First-principles data

Q: What does PBEsol give for tungsten molybdenum silicide (W3MoSi8) (#10) (-3.6% biaxial strain parallel to (010))?
A: The longest center-to-vertex distance in the W coordination polyhedron is 2.612 Å and the lattice strain Δd/d0 of the (010) planes is 1.299 %.

Q: What does r2SCAN give for SnGe (P63mc) (+1.6% uniaxial strain along [11-20])?
A: The softest optical mode frequency at q = 0 (negative if unstable) is 40.77 1/cm.

Q: What does PBE give for cadmium zinc telluride (CdZnTe2) (#156) (at 6 GPa)?
A: The electron effective mass m* is 0.10 m₀.

Task: estimate the r2SCAN result for Ge4SSe2Te (#8) (remark: doubtful: it includes the strain energy of another functional's geometry).
Answer: formation enthalpy -0.15 eV per atom

Q: What does PBE give for a 2D sheet of W2NbS5Se (uniaxial ε = +3% along the shortest lattice translation) (remark: doubtful)?
A: The work function Φ is 5.81 eV.

Q: What does PET-OMAD-S+D3(BJ) (machine-learned potential) give for Sn3GeSi2N8 (#6) (+0.75% biaxial strain parallel to (100))?
A: The energy difference ΔE with respect to the unstrained lattice is 1.274 meV per atom and the direction-averaged in-plane stress σip (positive for tension) is 2.069 GPa.

Task: estimate the PW91 result for PtCu (Pm-3m) (at 12 GPa).
Answer: mean atomic volume 13.1 Å³/atom

Q: What does PBE give for TiCa2GeN4 (#82) (-1% biaxial strain parallel to (001))?
A: The mean atomic volume is 14.4 Å³/atom.

Q: What does GLLB-SC give for a sheet of ScSbSeTe2?
A: The harmonic mean of the directional hole effective masses is 0.265 m₀.

Task: estimate the PBE+D3(BJ) result for ZrHf2Se3Te3 (#8) (+2% axial strain in the [010] direction).
Answer: mean atomic volume 27.0 Å³/atom

Task: estimate the PBE result for In3PSb2 (#139) (at 1 GPa).
Answer: DOS near EF (about ±0.2 eV) 0.595 states/eV per atom

Task: estimate the PBE result for a 2D sheet of AlI3 (aluminum triiodide) (+2% in-plane biaxial strain).
Answer: IP 6.36 eV

Q: What does PBE give for titanium chromium nitride (Ti2CrN3) (#71)?
A: The magnetization M is 0.33 μB per atom.

Task: estimate the PBEsol0 result for Si3Ge2Sn (#156) (+1.2% biaxial strain parallel to (0001)).
Answer: calculated smallest direct gap 1.134 eV

Task: estimate the PET-OMat-S (machine-learned potential) result for FeB-type YPt (Pnma).
Answer: mean atomic volume 22.3 Å³/atom

Task: estimate the LDA result for GeSb2S4 (#160) (-1.6% biaxial strain parallel to (0001)).
Answer: mean atomic volume 21.2 Å³/atom

Q: What does GW (G₀W₀@PBE) give for sinoite (disilicon dinitride oxide)?
A: The calculated smallest direct gap is 7.084 eV.

Task: estimate the PBEsol result for W3MoO12 (I4mm) (at 4 GPa).
Answer: mean atomic volume 13.6 Å³/atom

Q: What does PBE give for intermetallic NiCuAl2 (#123) (+1.5% biaxial strain parallel to (001))?
A: The softest optical mode frequency at q = 0 (negative if unstable) is 142.5 1/cm.

Q: What does PET-OMat-S (machine-learned potential) give for hafnium titanium niobium nitride (Hf2TiNbN4) (#47) (-1% biaxial strain parallel to (100))?
A: The mean atomic volume is 10.9 Å³/atom.

Task: estimate the r2SCAN result for nickel hafnium titanium oxide (Ni2HfTiO6) (#146) (-0.8% biaxial strain parallel to (0001)).
Answer: a-axis length 5.120 Å, lattice parameter c 13.86 Å, mass density 6.959 g/cm^3, mean distance to the closest neighbouring atom 1.959 Å, shortest Ni–X distance (X in the first shell) 2.018 Å and longest center-to-vertex distance in the Ni coordination polyhedron 2.128 Å

In the lab, Cs2NaBiF6 (Fm-3m) shows a volume of 19.40 Å³/atom (diffraction).
Task: estimate the PET-MAD-S 1.6 (machine-learned potential) result for cesium sodium bismuth fluoride (Cs2NaBiF6) (#123).
Answer: mean atomic volume 19.7 Å³/atom

Q: What does BLYP give for NiWO4 (P2/c) (spins alternating (100) planes)?
A: The magnetization M is 0.00 μB per atom.

In experiments on unstrained HfO2 (P21/c), the volume is 11.53 Å³/atom (diffraction).
Task: estimate the PBE result for tetragonal hafnium dioxide (+2% axial strain in the [001] direction).
Answer: mean atomic volume 11.4 Å³/atom

Task: estimate the PBE+D3(BJ) result for MoSbBr (#187) (at 3 GPa).
Answer: calculated bandgap energy 0.00 eV

Task: estimate the PBEsol result for Al (aluminium) (#225).
Answer: DOS near EF (about ±0.2 eV) 0.400 states/eV per atom and average electron speed at the Fermi level 14.99 10⁵ m/s

Task: estimate the PBEsol result for RuSe2 (ruthenium diselenide) (#58) (uniaxial ε_[010] = -2.4%, ε⊥ = 0) (remark: without LO-TO splitting).
Answer: highest optical phonon frequency at Γ 308 1/cm

Q: What does vdW-DF-cx give for LiPt6Pd (P4/mmm)?
A: The DOS near EF (about ±0.2 eV) is 1.072 states/eV per atom.

Q: What does PBE give for indium gallium sulfide (In3GaS4) (#121) (remark: doubtful: the gap is so narrow that the bands may be inverted)?
A: The harmonic mean of the directional hole effective masses is 0.593 m₀.

Q: What does PBE give for KLiBr3 (R-3c)?
A: The mean atomic volume is 29.0 Å³/atom.

Task: estimate the PBEsol result for CdSnGe2As4 (#8).
Answer: DOS near EF (about ±0.2 eV) 0.328 states/eV per atom

Task: estimate the PET-OMAD-S (machine-learned potential) result for HfSi4C5 (P3m1).
Answer: softest optical mode frequency at q = 0 (negative if unstable) 40.04 1/cm